{"formula": "LiBiTi2O6", "sg": "R3", "case": "-1% biaxial strain in the (0001) plane", "xc": "r2SCAN meta-GGA", "a-axis length [angstrom]": 5.330, "lattice constant c [angstrom]": 13.76, "theoretical density [g/cc]": 6.002, "mean nearest-neighbor separation [angstrom]": 1.931, "shortest center-to-vertex distance in the Bi coordination polyhedron [angstrom]": 2.331, "distance from bismuth to the furthest atom in its first coordination sphere [angstrom]": 2.379}
{"formula": "VAgRb₂O₄", "sg": "Cmc2₁", "xc": "PBE+U", "a-axis length [angstrom]": 6.083, "b lattice parameter [angstrom]": 13.05, "lattice constant c [angstrom]": 8.085}
{"formula": "WSiC₂", "sg": "P6₃mc", "case": "pressure: 5 GPa", "xc": "GGA-PBEsol", "a-axis length [angstrom]": 3.058, "lattice constant c [angstrom]": 11.15, "theoretical density [g/cc]": 8.679, "mean nearest-neighbor separation [angstrom]": 1.916, "average of the 4 shortest interatomic distances from the W site [angstrom]": 2.039}
{"formula": "C15 Zn₂Zr", "sg": "Fd3̄m", "xc": "GGA-PBEsol", "a-axis length [angstrom]": 7.275, "theoretical density [g/cc]": 7.659, "mean nearest-neighbor separation [angstrom]": 2.720, "lab value": "a = 7.396 Å (cubic, X-ray diffraction), density 7.16 g/cm³ (cubic)"}
{"formula": "In₉Ni₂K", "sg": "P6/mmm", "case": "ε_biax = +1% in the (112̄0) plane", "xc": "GGA-PBEsol", "a-axis length [angstrom]": 8.746, "lattice constant c [angstrom]": 4.348, "theoretical density [g/cc]": 6.921, "mean nearest-neighbor separation [angstrom]": 2.799, "shortest center-to-vertex distance in the K coordination polyhedron [angstrom]": 3.814, "distance from potassium to the furthest atom in its first coordination sphere [angstrom]": 4.373, "lab value": "unstrained In9Ni2K (P6/mmm): a = 8.791, c = 4.238 Å (293 K, diffraction)"}
{"formula": "CdHfAs2O8", "sg": "I-4m2", "case": "-2.4% biaxial strain in the (001) plane", "xc": "GGA-PBEsol", "a-axis length [angstrom]": 6.716, "lattice constant c [angstrom]": 6.270, "theoretical density [g/cc]": 6.679, "mean nearest-neighbor separation [angstrom]": 1.777, "shortest center-to-vertex distance in the O coordination polyhedron [angstrom]": 1.701, "distance from oxygen to the furthest atom in its first coordination sphere [angstrom]": 1.708}
{"formula": "BiFeO3", "sg": "P4mm", "case": "+4.5% biaxial strain in the (001) plane", "xc": "rev-vdW-DF2", "a-axis length [angstrom]": 3.882, "lattice constant c [angstrom]": 4.404, "theoretical density [g/cc]": 7.828, "mean nearest-neighbor separation [angstrom]": 2.011, "shortest center-to-vertex distance in the Fe coordination polyhedron [angstrom]": 1.844, "distance from iron to the furthest atom in its first coordination sphere [angstrom]": 2.008, "lab value": "unstrained BiFeO3 (R3c): density 8.37 g/cm³"}
{"formula": "Ce2Al2GeSi", "sg": "Imm2", "xc": "GGA-PBE", "a-axis length [angstrom]": 4.222, "b lattice parameter [angstrom]": 4.241, "lattice constant c [angstrom]": 14.73, "theoretical density [g/cc]": 5.477, "mean nearest-neighbor separation [angstrom]": 2.696, "shortest center-to-vertex distance in the Al coordination polyhedron [angstrom]": 2.425}
{"formula": "VCrO₄", "sg": "Cmmm", "xc": "GGA-PBEsol", "a-axis length [angstrom]": 6.291, "b lattice parameter [angstrom]": 6.354, "lattice constant c [angstrom]": 2.847, "theoretical density [g/cc]": 4.871, "mean nearest-neighbor separation [angstrom]": 1.896}
{"formula": "tetragonal Nb₄N₃", "case": "ε_biax = -1.5% in the (110) plane", "xc": "GGA-PBE", "a-axis length [angstrom]": 4.394, "lattice constant c [angstrom]": 8.521, "theoretical density [g/cc]": 8.354, "mean nearest-neighbor separation [angstrom]": 2.151, "shortest center-to-vertex distance in the N coordination polyhedron [angstrom]": 2.130, "distance from nitrogen to the furthest atom in its first coordination sphere [angstrom]": 2.197, "lab value": "unstrained Nb4N3 (γ, I4/mmm): a = 4.386, c = 8.683 Å; unstrained NbN0.75 (alloy, γ, I4/mmm): density 8.32 g/cm³ (pycnometric)"}
{"formula": "NiPdSi₂", "sg": "P2₁/m", "case": "ε_biax = +0.75% in the (001) plane", "xc": "GGA-PBEsol", "a-axis length [angstrom]": 5.400, "b lattice parameter [angstrom]": 3.421, "lattice constant c [angstrom]": 5.795, "theoretical density [g/cc]": 6.865, "mean nearest-neighbor separation [angstrom]": 2.332, "shortest center-to-vertex distance in the Pd coordination polyhedron [angstrom]": 2.431}
{"formula": "ordered In₀.₂₅Al₀.₇₅P₀.₅As₀.₅", "sg": "R3m", "xc": "GGA-PBEsol", "a-axis length [angstrom]": 4.015, "lattice constant c [angstrom]": 78.61, "theoretical density [g/cc]": 3.699, "mean nearest-neighbor separation [angstrom]": 2.416, "shortest center-to-vertex distance in the As coordination polyhedron [angstrom]": 2.457, "distance from arsenic to the furthest atom in its first coordination sphere [angstrom]": 2.626}